Computed values

Al2Zr2O7 in C2/m, at 4 GPa by rigid-ion Morse (force field) => atomic volume 11.6 Å3/atom
Hf$_{2}$Zr$_{2}$S$_{3}$Se$_{5}$ in P3m1, +1% biaxial strain in the (0001) plane by DFT (LDA) => atomic volume 23.1 Å3/atom
cubic SrTiO$_{3}$, +1% uniaxial strain along [110] by PET-OMat-S+D3(BJ) (machine-learned potential) => atomic volume 12.1 Å3/atom [experiment: unstrained SrTiO3 (Pm-3m): volume = 11.91 Å³/atom (diffraction)]
layered hexagonal ScN, started as wurtzite by DFT-PBEsol => atomic volume 13.1 Å3/atom [experiment: ScN (Fm-3m): volume = 10.94 Å³/atom (diffraction)]
MgGeN2 in P3m1, +0.5% biaxial strain in the (0001) plane by DFT-PBE => atomic volume 12.4 Å3/atom
HgCd$_{3}$S$_{2}$Se$_{2}$ in P3m1, +3% biaxial strain in the (0001) plane by SevenNet-l3i5+D3(BJ) (machine-learned potential) => atomic volume 28.0 Å3/atom
L10 FePd, spins ferromagnetic by DFT-PBEsol => atomic volume 13.2 Å3/atom
MnS in P6$_{3}$/mmc by DFT-PBEsol => atomic volume 13.4 Å3/atom [experiment: MnS (F-43m): volume = 21.95 Å³/atom (diffraction)]
double perovskite ScBa$_{2}$TaO$_{6}$ in Fm$\bar{3}$m, P4/mmm order with 100% unlike pairs by DFT-PBEsol => atomic volume 13.8 Å3/atom
Hf$_{2}$Zr$_{2}$C$_{3}$N in R$\bar{3}$m by DFT-PBEsol => atomic volume 12.3 Å3/atom
WTaSe$_{3}$Te in P3m1, -2.4% uniaxial strain along [11-20] by PBE+D3(BJ) => atomic volume 21.3 Å3/atom
Ga$_{5}$BP$_{6}$ in Cm by DFT (r2SCAN) => atomic volume 18.6 Å3/atom
WSiC$_{2}$ in P3m1, +1.5% biaxial strain in the (0001) plane by DFT-PBEsol => atomic volume 11.7 Å3/atom
LaF$_{3}$ in P$\bar{3}$m1, at 12 GPa by PET-MAD-S 1.6 (machine-learned potential) => atomic volume 15.3 Å3/atom [experiment: LaF3 (P-3c1) at ambient pressure: volume = 13.80 Å³/atom (diffraction)]
Pb2ZrTiO6 in Pmm2 by DFT-PBE => atomic volume 14.3 Å3/atom
MoReS$_{2}$Te$_{2}$ in P3m1, +1.5% biaxial strain in the (0001) plane by PBE+D3(BJ) => atomic volume 20.6 Å3/atom
CSi$_{3}$ in P3m1 by DFT (LDA) => atomic volume 14.1 Å3/atom
Ti$_{3}$IrSi$_{4}$ in Pm by PET-OMat-S (machine-learned potential) => atomic volume 14.5 Å3/atom
ordered MgS$_{0.5}$Se$_{0.5}$ in P$\bar{4}$m2 by DFT (r2SCAN) => atomic volume 24.4 Å3/atom
Cu$_{4}$In$_{3}$AlO$_{8}$ in P2/m, at 6 GPa by DFT (r2SCAN) => atomic volume 12.3 Å3/atom
Pt$_{3}$Cu$_{2}$Hg$_{3}$ in P4mm, +0.5% biaxial strain in the (001) plane by PET-MAD-S 1.6 (machine-learned potential) => atomic volume 16.8 Å3/atom
HfZrMo$_{2}$N$_{4}$ in P$\bar{6}$m2, +1% biaxial strain in the (0001) plane by DFT-PBE => atomic volume 11.3 Å3/atom
Sc$_{2}$GaN$_{3}$ in P$\bar{3}$m1 by AM05 => atomic volume 10.6 Å3/atom
In$_{4}$GaPSb$_{4}$ in Cm by DFT (r2SCAN) => atomic volume 31.7 Å3/atom
Mg$_{4}$VN$_{4}$ in P$\bar{4}$3m, +2.4% biaxial strain in the (001) plane by DFT-PBEsol => atomic volume 12.5 Å3/atom
NaScO$_{2}$ in I4$_{1}$/amd, at 1.5 GPa by SevenNet-l3i5 (machine-learned potential) => atomic volume 11.5 Å3/atom [experiment: NaScO2 (R-3m) at ambient pressure: volume = 11.77 Å³/atom (diffraction)]
NbP in P6$_{3}$/mmc by PET-MAD-S 1.6 (machine-learned potential) (remark: doubtful: it relaxed to a cell whose proportions differ from the given one's by over 8%) => atomic volume 16.1 Å3/atom
W2SSe3 in P3m1, +0.75% biaxial strain in the (0001) plane by PET-MAD-S 1.6+D3(BJ) (machine-learned potential) => atomic volume 20.3 Å3/atom
MnFeNi$_{2}$ in Pmmm by DFT-PBE => atomic volume 11.8 Å3/atom
NiAl$_{2}$In in P2/m, +1.2% biaxial strain in the (001) plane by DFT-PBE => atomic volume 17.2 Å3/atom
ordered Nb$_{0.5}$Ta$_{0.5}$C in P4/mmm by DFT (LDA) => atomic volume 10.9 Å3/atom
chalcopyrite-type ZnGeP$_{2}$, -2% biaxial strain in the (001) plane by DFT (r2SCAN) => atomic volume 19.4 Å3/atom [experiment: unstrained ZnGeP2 (I-42d): volume = 20.05 Å³/atom (diffraction)]